{"compound": "cinnabar-type CdTe", "system": "Zn_Cd, sublattice concentration 1/12", "method": "r2SCAN+rVV10", "calculated largest spacing between adjacent energy levels near the Fermi level [eV]": 0.658, "calculated energy gap between occupied and unoccupied states [eV]": 0.658, "experimental value": "undoped CdTe (F-43m): band gap = 1.51 eV (single crystal, 300 K, optical absorption)"}
{"compound": "ordered In0.75Ga0.25N", "space_group": "P-4m2", "method": "DFT-HSE06", "calculated largest spacing between adjacent energy levels near the Fermi level [eV]": 0.870, "calculated energy gap between occupied and unoccupied states [eV]": 0.870}